Computed values

[MACE-MPA-0 (machine-learned potential)] CoFePt2Ni4 [Pmmm], biaxially strained by +1.6% in the (001) plane: V/N = 12.6 Å³ per atom
[GGA-PBE] InBSb2 [P-4m2], biaxially strained by -1% in the (001) plane: V/N = 26.1 Å³ per atom
[PBE+D3(BJ)] TaMoAs2Cl2 [Cm], +1.2% [001] uniaxial strain: V/N = 18.6 Å³ per atom
[SevenNet-l3i5 (machine-learned potential)] W3Re [Pm-3n], biaxially strained by -1.5% in the (001) plane: V/N = 15.8 Å³ per atom
[GGA-PBEsol] W3MoC4 [Imm2], +0.75% [100] uniaxial strain: V/N = 10.3 Å³ per atom
[PBE+D3(BJ)] NbTiS4 [P-6m2]: V/N = 18.5 Å³ per atom
[LDA] YAl2N3 [P-3m1]: V/N = 12.2 Å³ per atom
[MACE-MPA-0 (machine-learned potential)] Ni2MnGa [I4/mmm], +3% [100] uniaxial strain: V/N = 12.3 Å³ per atom
[PBE+D3(BJ)] 2H-SnS2 [P-3m1], +2% biaxial strain in the (0001) plane: V/N = 23.0 Å³ per atom
[rigid-ion Morse (force field)] MgZnO2 [P4mm], -0.75% uniaxial strain along [001]: V/N = 9.3 Å³ per atom
[GGA-PBEsol] MgFeO2 [R-3m]: V/N = 9.4 Å³ per atom
[GGA-PBEsol] GdY3Ni4Sb4 [P-43m]: V/N = 20.7 Å³ per atom
[PET-OMAD-S (machine-learned potential)] Ge2Sb2Te5 [Cm]: V/N = 29.8 Å³ per atom
[WC] MnZn [Pm-3m], biaxially strained by +2% in the (110) plane: V/N = 13.1 Å³ per atom; vs expt.: unstrained MnZn (Pm-3m): volume 14.47 Å³/atom (diffraction)
[GGA-PBEsol] Sn2Si5Ge7 [Imm2], ordering with Imm2 symmetry, 48% of pairs unlike: V/N = 23.1 Å³ per atom
[SevenNet-0 (machine-learned potential)] Al2PAs [P3m1], biaxially strained by -1.5% in the (11-20) plane: V/N = 21.8 Å³ per atom
[GGA-PBEsol] Ti2NbVN4 [C2/m]: V/N = 9.4 Å³ per atom
[rev-vdW-DF2] ScGe2SbTe5 [P3m1]: V/N = 29.3 Å³ per atom
[PBEsol+D3] Cu5ClBr4 [I4/mmm]: V/N = 17.7 Å³ per atom
[MACE-MPA-0 (machine-learned potential)] W2MoO9 [Cmmm], pressure: 5 GPa: V/N = 15.2 Å³ per atom
[GGA-PBEsol] chalcopyrite MgSiAs2: V/N = 23.4 Å³ per atom
[GGA-PBE] Suzuki phase Li6MgF8: V/N = 9.8 Å³ per atom
[GGA-PBEsol] AuCuAl2 [P-3m1]: V/N = 16.5 Å³ per atom
[GGA-PBE] AgCu5I6 [Pm]: V/N = 29.3 Å³ per atom